{"compound": "K₂Na₂PbO₄", "space_group": "C2/m", "method": "MACE-MPA-0 (machine-learned potential)", "atomic volume [Å³ per atom]": 17.7}
{"compound": "YAu2In2", "space_group": "I4/mmm", "method": "DFT (PBEsol)", "atomic volume [Å³ per atom]": 22.2}
{"compound": "V₈Rh", "space_group": "I4/mmm", "system": "uniaxial [001] strain of -1.2%", "method": "PET-OMat-S (machine-learned potential)", "atomic volume [Å³ per atom]": 13.4}
{"compound": "magnesium telluride", "space_group": "R3m", "method": "DFT (r2SCAN)", "atomic volume [Å³ per atom]": 33.8, "expt.": "MgTe (P63mc): volume = 32.42 Å³/atom (diffraction)"}
{"compound": "Ruddlesden-Popper strontium orthotitanate", "method": "rigid-ion Morse (force field)", "atomic volume [Å³ per atom]": 13.8, "expt.": "volume = 13.58 Å³/atom (diffraction)"}
{"compound": "ordered Ta₀.₅Nb₀.₅Ni", "space_group": "P4/mmm", "method": "DFT (r2SCAN)", "atomic volume [Å³ per atom]": 14.0}
{"compound": "MgLu₂GeO₆", "space_group": "R3", "system": "(0001) plane strained biaxially by -2.4%", "method": "SevenNet-0 (machine-learned potential)", "atomic volume [Å³ per atom]": 11.2}
{"compound": "TaMoS₄", "space_group": "P1", "method": "r2SCAN+D3(BJ)", "atomic volume [Å³ per atom]": 18.5}
{"compound": "TiOs₂Sn", "space_group": "Fm3̄m", "method": "SevenNet-l3i5 (machine-learned potential)", "atomic volume [Å³ per atom]": 16.0}
{"compound": "β-indium(I) chloride", "method": "DFT-LDA", "atomic volume [Å³ per atom]": 26.2, "expt.": "InCl (P213): volume = 29.56 Å³/atom (diffraction)"}
{"compound": "ScInS2", "space_group": "R-3m", "system": "-1% biaxial strain in the (0001) plane", "method": "DFT (PBEsol)", "atomic volume [Å³ per atom]": 21.2}
{"compound": "MgCd₅S₂Te₄", "space_group": "P3m1", "system": "pressure: 1.5 GPa", "method": "hybrid DFT (HSE06)", "atomic volume [Å³ per atom]": 30.5}